| compound | space group | case | method | remark | heat of formation [eV atom⁻¹] | measured |
|---|---|---|---|---|---|---|
| monoclinic Cd2Al2Mg3 | Cm | - | DFT (LDA) | - | 0.00 | - |
| triclinic SiGe3N4O2 | P1 | - | DFT (LDA) | doubtful: it includes the strain energy of another functional's geometry | -1.13 | - |
| trigonal Fe5Mn | P-3m1 | - | optB86b-vdW | - | 0.04 | - |
| monoclinic SnCu2S3 | - | - | r2SCAN+rVV10 | doubtful: it includes the strain energy of another functional's geometry | -0.48 | formation enthalpy = -263.8 kJ/mol, or -0.4557 eV/atom (powder, measured enthalpy of 2CuS + SnS reaction) |
| HfZr2Si3N8 | P1 | - | DFT-PBEsol | - | -1.26 | - |
| monoclinic SnNbS4 | C2/m | two-dimensional structure, 1 layer | DFT-PBE | doubtful: it includes the strain energy of another functional's geometry | -0.58 | - |
| rock-salt TiN | Fm-3m | - | DFT-PBE | - | -1.81 | formation enthalpy = -338 kJ/mol (rock-salt (B1), 293 K) |
| monoclinic Nb2CN | C2/m | - | DFT-PBE | - | -0.84 | - |
| rhombohedral GaAlIn2S6 | R3 | - | DFT-PBE | doubtful: it includes the strain energy of another functional's geometry | -0.63 | - |
| PtPdTe4 | C2/m | - | DFT-PBEsol | doubtful | -0.39 | - |
| triclinic W2NbTaS8 | P1 | - | optB88-vdW | - | -1.20 | - |
| orthorhombic Ga5AlNb2 | Cmmm | - | DFT-PBE | - | -0.31 | - |
| hexagonal YTe | P6_3/mmc | - | MACE-MPA-0 (machine-learned potential) | - | -1.37 | - |
| hexagonal Mo3W2NbS6Se6 | P-62m | - | MACE-MPA-0 (machine-learned potential) | doubtful: it includes the strain energy of another functional's geometry | -0.77 | - |
| rhombohedral YKF2I2 | R3m | two-dimensional structure, 1 layer | PBE+D3(BJ) | - | -2.42 | - |
| cristobalite-like GeSe2 | I-42d | - | r2SCAN+D3(BJ) | doubtful: it includes the strain energy of another functional's geometry | -0.30 | GeSe2 (phase not stated): formation enthalpy = -93.2 kJ/mol (single crystal, 298.15 K, mean of two discrepant calorimetric methods, uncertainty 12 kJ/mol, fluorine combustion) |
| orthorhombic Al5GaAs6 | Pmm2 | - | DFT (LDA) | - | -0.47 | - |
| monoclinic CoFeMo2Cr2B4 | P2/m | - | DFT-PBE | - | -0.39 | - |
| orthorhombic MnLaSi2 | Cmcm | - | BLYP | doubtful: it includes the strain energy of another functional's geometry | -0.43 | - |
| trigonal InAgAu3 | P3m1 | - | MACE-MPA-0 (machine-learned potential) | - | -0.07 | - |
| orthorhombic MoW2 | Fmmm | - | PET-OMAD-S (machine-learned potential) | - | 0.00 | - |
| Sc2InN3 | C2/m | - | DFT (LDA) | - | -1.52 | - |
| ZnInAlO4 | Imma | - | DFT-PBE | - | -2.01 | - |
| trigonal MoTiN2 | P-3m1 | - | PET-OMat-S (machine-learned potential) | - | -1.01 | - |
| ZnCdHg2S4 | P-42m | - | MACE-MPA-0 (machine-learned potential) | - | -0.42 | - |
| K9Te3HF2 | P-3m1 | - | PET-MAD-S 1.6 (machine-learned potential) | - | -1.61 | - |
| wolframite-type MgWO4 | P2/c | - | DFT-PBEsol | doubtful: it includes the strain energy of another functional's geometry | -2.48 | formation enthalpy = -345.2 kcal/mol (298 K) |
| monoclinic ZrO2 | P2_1/c | - | DFT-PBEsol | doubtful: it includes the strain energy of another functional's geometry | -3.54 | formation enthalpy = -258.2 kcal/mol, or -3.732 eV/atom (baddeleyite) |
| rhombohedral AlGaNP | R3m | - | DFT (LDA) | - | -0.54 | - |
| hexagonal Sn3CuZr5 | P6_3/mcm | - | r2SCAN+rVV10+SOC | - | -0.64 | - |
| rhombohedral AlIn2BO6 | R32 | - | MACE-MPA-0 (machine-learned potential) | - | -2.14 | - |
| Pt4Se3S3Te2 | - | two-dimensional structure | PBE+D3(BJ) | - | -0.27 | - |